When the BiO₁₆Sn₇(010) surface (Immm, no. 71) is calculated with r²SCAN, the valence band maximum below the vacuum level is 7.43 eV.

When the BNbPd(010) surface (Cmcm, no. 63) is calculated with r²SCAN, the work function Φ is 4.73 eV.

When B₂GeNiO₆ (R3̄, no. 148) is calculated with HSE (remark: the magnetic order is undecided), the net spin moment is 0.20 μB per atom.

When AgAlMg₂S₄ (I4̄2m, no. 121) is calculated with r²SCAN+rVV10, the volumetric mass density is 2.98 g/cm3, the E_compound − E_competing phases is 22 meV atom⁻¹ and the cohesive energy is 4.13 eV atom⁻¹.

When a neutral N vacancy in Hf2InN (P63/mmc) is calculated with DFT-LDA, the vacancy-induced change in total magnetic moment is 0.00 Bohr magnetons.

We ran r²SCAN on Bi₅CoFe₄O₁₅ (R3c, no. 161) and found that its volumetric mass density is 8.57 g/cm3 and its cohesive energy is 4.52 eV atom⁻¹.

When Cu3BSe4 (I-42m) is calculated with HSE, the calculated band gap is 0.00 eV.

We ran rev-vdW-DF2 on 2H-tin disulfide (P3̄m1, no. 164) and found that its volumetric mass density is 4.38 g/cm3 and its E_compound − E_competing phases is -35 meV atom⁻¹. Measurements on SnS2 (P-3m1) find a density of 4.6 g/cm³ (specific gravity relative to water).

We ran the study of adsorption in HSE06+D4 (starting from r²SCAN's structures) on the C₂Hf₄Si(130) surface (Cmcm, no. 63) and found that its CO adsorption energy (HSE06+D4) is -2.29 eV.

We ran DFT-LDA on CuHfSi₂ (P4/nmm, no. 129) (compare: mixture) and found that its V_LDA is 14.42 Å3/atom and its LDA-calculated formation enthalpy ΔHf at 0 K is -0.557 eV atom⁻¹.

When CoGa₂Hf₆ (P6̄2m, no. 189) (ISPIN = 1) is calculated with r²SCAN, the enthalpy of formation is -0.39 eV atom⁻¹.

When Mg5Te4S (I-4m2) is calculated with the Wannier-Mott model (on r²SCAN's masses and permittivity) (remark: by the Wannier-Mott model), the calculated electron–hole binding energy counted in the optical gap E_opt is 0.10 eV.

We ran r²SCAN on CSbZr₃ (Cmcm, no. 63) and found that its volumetric mass density is 7.20 g/cm3, its cohesive energy is 6.35 eV atom⁻¹ and its DOS at EF is 0.453 per eV per atom.

We ran r²SCAN on the A15 AuZr₃(211) surface (Pm3̄n, no. 223) and found that its surface energy per unit area is 1.83 J/m².

When Mg₃RuY (Pnma, no. 62) is calculated with r²SCAN, the enthalpy of formation is -0.12 eV atom⁻¹.

We ran HSE on Bi2OS2 (C2/m) and found that its calculated direct band gap is 2.16 eV. Experiment gives Bi2OS2 (tetragonal layered, CeOBiS2 type, P4/nmm) a band gap of 0.99 eV (powder, diffuse reflectance).

We ran r²SCAN on Ta3AlC2 (P63/mmc) and found that its atomic volume is 13.2 Å3/atom. When it is measured, the volume is 13.32 Å³/atom (293 K, diffraction).

When NaV3O8 (P21/m) is calculated with HSE, the enthalpy of formation is -2.37 eV atom⁻¹.

We ran r²SCAN on GaHgSbTe (R3m, no. 160) and found that its net spin moment is 0.00 μB per atom.

When the HoNd₃O₁₄Zr₄(101̄7) surface (R3̄m, no. 166) is calculated with r²SCAN, the surface energy per unit area is 1.31 J/m².

We ran r²SCAN+rVV10 on the (011) surface of Pd2Te (Pnma) (remark: perhaps lowered by a distortion) and found that its surface energy per unit area is 0.70 J/m².

We ran r²SCAN on MoNi9Zn2 (P4/mmm) and found that its calculated band gap is 0.00 eV.

We ran r²SCAN+rVV10 on the (100) surface of Sc5Ru (C2/m) and found that its surface energy per unit area is 1.23 J/m².

When BaAu2S2 (I41/amd) is calculated with r²SCAN, the calculated band gap is 1.90 eV. In experiments on it, the optical gap is 2.49 eV (at an unstated temperature).